First-principles data

formula, space group, expt., functional, remark, result
Bi8Ga16MoS31, P1, -, r2SCANh, the magnetic order is undecided, largest site-resolved magnetic moment 2.67 μB; μ_0M_s 0.03 T
zirconium iron germanide (Zr₂Fe₃Ge), P6₃/mmc, -, r²SCAN, -, largest site-resolved magnetic moment 2.34 μB; μ_0M_s 0.59 T; absolute spin polarisation at the Fermi level 29 %; energy of the lowest non-ferromagnetic order relative to the ferromagnetic state 9 meV per magnetic atom
titanium chromium carbide (TiCrC₂), P6₃/mmc, -, r2SCAN+rVV10, the magnetic order is undecided, largest site-resolved magnetic moment 0.54 μB; μ_0M_s 0.00 T; absolute spin polarisation at the Fermi level 0.00 %; energy of the lowest non-ferromagnetic order relative to the ferromagnetic state -3 meV per magnetic atom
Ba8CdNi7F32, P1, -, r2SCAN+U, the magnetic order is undecided, largest site-resolved magnetic moment 1.73 μB; μ_0M_s 0.03 T; energy of the lowest non-ferromagnetic order relative to the ferromagnetic state -24 meV per magnetic atom
Mn4Fe3Al, Immm, -, r²SCAN, the magnetic order is undecided, largest site-resolved magnetic moment 3.38 μB; μ_0M_s 0.00 T; absolute spin polarisation at the Fermi level 0.00 %; energy of the lowest non-ferromagnetic order relative to the ferromagnetic state -97 meV per magnetic atom
titanium vanadium germanide (Ti₃V₃Ge₅), C2/m, -, r²SCAN, -, largest site-resolved magnetic moment 0.94 μB; μ_0M_s 0.00 T; absolute spin polarisation at the Fermi level 0.00 %; energy of the lowest non-ferromagnetic order relative to the ferromagnetic state -15 meV per magnetic atom
barium cerium chromium oxide (Ba₃CeCr₂O₉), P-3m1, -, r²SCAN, the magnetic order is undecided, largest site-resolved magnetic moment 1.66 μB; μ_0M_s 0.00 T
Zr-Co-Ni compound Zr₂Co₃Ni₄, Fmmm, -, r²SCAN, the magnetic order is undecided, largest site-resolved magnetic moment 1.68 μB; μ_0M_s 0.44 T; absolute spin polarisation at the Fermi level 24 %; energy of the lowest non-ferromagnetic order relative to the ferromagnetic state 2 meV per magnetic atom
CuPt7N16, R-3, -, r²SCAN, -, largest site-resolved magnetic moment 0.39 μB; μ_0M_s 0.05 T; absolute spin polarisation at the Fermi level 72 %; energy of the lowest non-ferromagnetic order relative to the ferromagnetic state 7 meV per magnetic atom
Fe₆ZnPbCa₈Si₁₆O₄₈, C2, -, r2SCAN+U, the magnetic order is undecided, largest site-resolved magnetic moment 3.50 μB; μ_0M_s 0.10 T; energy of the lowest non-ferromagnetic order relative to the ferromagnetic state -1 meV per magnetic atom
silver niobium selenide (AgNb₂Se₄), Pnma, -, r²SCAN, -, largest site-resolved magnetic moment 0.30 μB; μ_0M_s 0.00 T; absolute spin polarisation at the Fermi level 0.00 %; energy of the lowest non-ferromagnetic order relative to the ferromagnetic state -17 meV per magnetic atom
Tl16Hg7WTe16, Cm, -, r2SCAN+rVV10, -, largest site-resolved magnetic moment 2.05 μB; μ_0M_s 0.00 T; energy of the lowest non-ferromagnetic order relative to the ferromagnetic state -22 meV per magnetic atom
NiLaTeO₆, P312, -, r²SCAN, the magnetic order is undecided, largest site-resolved magnetic moment 0.85 μB; μ_0M_s 0.10 T; energy of the lowest non-ferromagnetic order relative to the ferromagnetic state 0.0 meV per magnetic atom
calcium lanthanum scandium oxide (CaLa₁₇Sc₆O₃₆), P1, -, r²SCAN, the magnetic order is undecided, largest site-resolved magnetic moment 0.07 μB; μ_0M_s 0.01 T; absolute spin polarisation at the Fermi level 56 %
V4Si4O13, P-1, -, r2SCAN+U, -, largest site-resolved magnetic moment 2.21 μB; μ_0M_s 0.00 T; energy of the lowest non-ferromagnetic order relative to the ferromagnetic state -10 meV per magnetic atom
Np-Pd-Al compound NpPd₅Al₂, I4/mmm, -, r²SCAN, -, largest site-resolved magnetic moment 3.63 μB; μ_0M_s 0.00 T; absolute spin polarisation at the Fermi level 0.00 %; energy of the lowest non-ferromagnetic order relative to the ferromagnetic state -6 meV per magnetic atom
VIn₇Cu₈Se₈S₈, C2, -, r2SCANh, -, largest site-resolved magnetic moment 1.78 μB; μ_0M_s 0.03 T
neodymium thallium telluride (Nd₅Tl₂Te₂), Cmce, -, r2SCAN+rVV10, 4f moments left out, largest site-resolved magnetic moment 0.33 μB; μ_0M_s 0.12 T; absolute spin polarisation at the Fermi level 67 %; energy of the lowest non-ferromagnetic order relative to the ferromagnetic state 7 meV per magnetic atom
barium gallium nitride (Ba₃GaN), Pnma, -, r²SCAN, -, largest site-resolved magnetic moment 0.58 μB; μ_0M_s 0.00 T; absolute spin polarisation at the Fermi level 0.00 %; energy of the lowest non-ferromagnetic order relative to the ferromagnetic state -25.4 meV per magnetic atom
LiMnAsO4, Pnma, -, r2SCAN+U, -, largest site-resolved magnetic moment 4.24 μB; μ_0M_s 0.00 T; energy of the lowest non-ferromagnetic order relative to the ferromagnetic state -14 meV per magnetic atom
MnSc2O4, Fd-3m, -, r2SCAN+U, -, largest site-resolved magnetic moment 4.12 μB; μ_0M_s 0.00 T; energy of the lowest non-ferromagnetic order relative to the ferromagnetic state -6 meV per magnetic atom
gadolinium scandium oxide (Gd₃ScO), Pm-3m, -, r²SCAN, -, largest site-resolved magnetic moment 7.12 μB; μ_0M_s 0.00 T; absolute spin polarisation at the Fermi level 0.00 %; energy of the lowest non-ferromagnetic order relative to the ferromagnetic state -4 meV per magnetic atom
CrMn₂SbO₆, P2₁/c, "ordered moment = 4.8 μB (for Mn, 2 K, neutron powder diffraction)", r2SCAN+U, -, largest site-resolved magnetic moment 4.21 μB; μ_0M_s 0.00 T; energy of the lowest non-ferromagnetic order relative to the ferromagnetic state -20 meV per magnetic atom
iron chromium vanadium oxide (Fe₃CrV₄O₁₆), P2/m, -, r2SCAN+U, -, largest site-resolved magnetic moment 4.00 μB; μ_0M_s 0.08 T; energy of the lowest non-ferromagnetic order relative to the ferromagnetic state -20 meV per magnetic atom
12R-CrNaCs₂F₆, -, -, r2SCAN+rVV10, the magnetic order is undecided, largest site-resolved magnetic moment 2.40 μB; μ_0M_s 0.21 T; energy of the lowest non-ferromagnetic order relative to the ferromagnetic state 0.0 meV per magnetic atom
ScFeLi₂Si₄O₁₂, C2, -, r2SCAN+U, -, largest site-resolved magnetic moment 3.99 μB; μ_0M_s 0.00 T; energy of the lowest non-ferromagnetic order relative to the ferromagnetic state -4 meV per magnetic atom
platinum aluminum nitride (PtAl₃₅N₃₆), P3m1, -, r²SCAN, -, largest site-resolved magnetic moment 1.03 μB; μ_0M_s 0.00 T; energy of the lowest non-ferromagnetic order relative to the ferromagnetic state -10 meV per magnetic atom
MnP₃O₉, Cc, -, r2SCAN+U, the magnetic order is undecided, largest site-resolved magnetic moment 3.38 μB; μ_0M_s 0.10 T; energy of the lowest non-ferromagnetic order relative to the ferromagnetic state 0.0 meV per magnetic atom
lanthanum tin antimonide (La₁₀Sn₃Sb₃), P-62m, -, r2SCAN+rVV10, -, largest site-resolved magnetic moment 0.42 μB; μ_0M_s 0.14 T; absolute spin polarisation at the Fermi level 12 %; energy of the lowest non-ferromagnetic order relative to the ferromagnetic state 18 meV per magnetic atom
iron nickel zinc antimonide (Fe₅Ni₂ZnSb₁₆), P2/m, -, r²SCAN, -, largest site-resolved magnetic moment 2.10 μB; μ_0M_s 0.00 T; absolute spin polarisation at the Fermi level 0.00 %; energy of the lowest non-ferromagnetic order relative to the ferromagnetic state -25 meV per magnetic atom
Er-Co-Ga compound ErCoGa, Pnma, -, r2SCAN+rVV10, 4f moments left out, largest site-resolved magnetic moment 1.33 μB; μ_0M_s 0.00 T; absolute spin polarisation at the Fermi level 0.00 %; energy of the lowest non-ferromagnetic order relative to the ferromagnetic state -75 meV per magnetic atom
cesium gadolinium zinc telluride (CsGdZnTe₃), Cmcm, -, r2SCAN+rVV10, -, largest site-resolved magnetic moment 7.01 μB; μ_0M_s 0.00 T; energy of the lowest non-ferromagnetic order relative to the ferromagnetic state -1 meV per magnetic atom